compound & space group & case & method & remark & result & observed \\
\hline
Pb$_{3}$CdSe$_{4}$ & I4/mmm, no. 139 & I4mm ordering & PET-OMat-S (machine-learned potential) & - & formation energy -0.52 eV per atom & - \\
KAg$_{3}$ZrSe$_{2}$S$_{2}$ & Cmm2, no. 35 & biaxially strained by +3% in the (001) plane & r2SCAN0 & - & computed smallest direct gap 3.811 eV & - \\
Pt$_{2}$PdNi$_{4}$ & C2/m, no. 12 & ferromagnetic (010) sheets with alternating magnetization & BEEF-vdW & doubtful: a label or description may not fit the structure that was computed & density of states within about 0.4 eV of the Fermi level 1.815 states/eV per atom; largest spin moment on one atom 0.589 μB & - \\
FrLiHgSe$_{2}$ & I$\bar{4}$m2, no. 119 & - & r2SCAN meta-GGA & - & computed band gap 1.16 eV & - \\
Hf$_{2}$IrSi$_{2}$ & C2/m, no. 12 & - & DFT (PBEsol) & - & volume 16.3 Å³ per atom & - \\
Pb$_{3}$Si$_{13}$ & R3m, no. 160 & at 6 gigapascals & CHGNet 0.3.0 (machine-learned potential) & - & volume 21.5 Å³ per atom & - \\
TiAg & P4/mmm & - & DFT-LDA & - & volume 15.8 Å³ per atom & volume 17.17 Å³/atom (diffraction) \\
PNO$_{2}$F$_{6}$ & C2/m, no. 12 & at 2 gigapascals & DFT-LDA & - & volume 9.5 Å³ per atom & - \\
Mg$_{3}$Zn$_{3}$Se$_{5}$Te & P3m1, no. 156 & - & mBJ & - & hole mass (harmonic mean over directions) 0.437 m_e & - \\
Cs$_{2}$KAsF$_{6}$ & Fm$\bar{3}$m, no. 225 & - & HSE06 hybrid DFT & - & computed smallest direct gap 6.007 eV & - \\
MnPd$_{4}$Ag & P$\bar{1}$, no. 2 & - & MACE-MPA-0 (machine-learned potential) & - & shear modulus (Hill average) 45.92 GPa; Young's modulus (Hill average) 123.7 GPa; highest zone-centre vibration of the computed cell 198.1 cm⁻¹; Poisson's ratio (Hill average) 0.347; longitudinal speed of sound in a polycrystal 4.357 km/s; transverse speed of sound in a polycrystal 2.109 km/s & - \\
Nb$_{3}$Ni$_{2}$AgAl$_{15}$ & Cm, no. 8 & - & r2SCAN meta-GGA & - & mean distance from the Nb site to its 12 nearest neighbours 2.876 Å & - \\
carbon tetrafluoride (CF$_{4}$) & C2/c, no. 15 & at 8 gigapascals & r2SCAN+D3(BJ) & - & lowest optical phonon at the zone centre (negative if imaginary) 96.13 cm⁻¹ & - \\
SrNiPdSi & P$\bar{3}$m1, no. 164 & - & SCAN & doubtful: it includes the strain energy of another functional's geometry & formation energy -0.61 eV per atom & - \\
Ti$_{7}$W$_{6}$ & R$\bar{3}$m, no. 166 & - & DFT (PBEsol) & - & formation energy 0.06 eV per atom & - \\
Cu7Ag2 & P-31m & +4.5% shear strain between [0001] and [1-100] & r2SCAN+SOC & - & density of states within about 0.2 eV of the Fermi level 0.258 states/eV per atom & - \\